Calculated properties

r²SCAN+U run on Mn2FeCrO6 (Ibca) finished: mean atomic volume = 10.4 Å³/atom
HSEsol run on cadmoselite (cadmium(II) selenide) finished: mean atomic volume = 28.0 Å³/atom [measured: volume 28.05 Å³/atom (diffraction)]
r²SCAN+U run on alpha-manganese sulphate finished: mean atomic volume = 12.1 Å³/atom [measured: volume 12.09 Å³/atom (diffraction)]
GGA-PBE run on Al2Ir9Ta4Li5 (No. 160) finished: mean atomic volume = 14.3 Å³/atom
r²SCAN run on Pt2YLi2As2 (No. 166) finished: mean atomic volume = 17.9 Å³/atom
r²SCAN run on Bi2PrLi3 (No. 164) finished: mean atomic volume = 24.0 Å³/atom [measured: volume 23.38 Å³/atom (200 K, diffraction)]
r²SCAN0 run on KTaF6 (R-3) finished: mean atomic volume = 14.9 Å³/atom
r²SCAN run on BeCo2 (No. 140) finished: mean atomic volume = 9.4 Å³/atom
r²SCAN+U run on CrLi2F4 (No. 124) finished: mean atomic volume = 14.2 Å³/atom
HSE run on MnLiP (No. 62) finished: mean atomic volume = 16.1 Å³/atom
r²SCAN+rVV10 run on RhNaCs2I6 (No. 225) finished: mean atomic volume = 38.7 Å³/atom
r²SCAN+U+rVV10 run on MnCoTl2Cl6 (No. 123) finished: mean atomic volume = 23.9 Å³/atom